Calculated properties

TaNbCN [Cm], under uniaxial strain of -1.2% in the [010] direction | MACE-MPA-0 (machine-learned potential) | elastic strain energy 2.280 meV/atom | axial stress under uniaxial loading (tensile positive) -5.504 GPa
InGa2Sb3 [Imm2], (001)-plane biaxial strain: +2%, cell clamped out of plane | PBEsol | mean NN distance 2.708 Å | shortest Sb–X distance (X in the first shell) 2.684 Å | largest Sb–ligand distance in the first coordination shell 2.857 Å
KNaNiF4 [I4mm], +2% axial strain along [110] at fixed cross-section | PW91 | total magnetic moment per atom 0.29 μB/atom
CSi9 [R3m] | PET-OMat-S (machine-learned potential) | formation energy 0.18 eV/atom
In3NP2 [P3m1] | MACE-MPA-0 (machine-learned potential) | mean atomic volume 22.8 Å³ per atom
AuCs [Pm-3m] | PBEsol | mean atomic volume 36.2 Å³ per atom; vs observed: volume = 38.71 Å³/atom (diffraction)
ordered Ge0.25Si0.75C [R3m], at 5 gigapascals | PBEsol | mean atomic volume 10.6 Å³ per atom
CdCoO2 [Pmc2_1], alternating spin-up and spin-down (100) planes | PBE | total magnetic moment per atom 0.00 μB/atom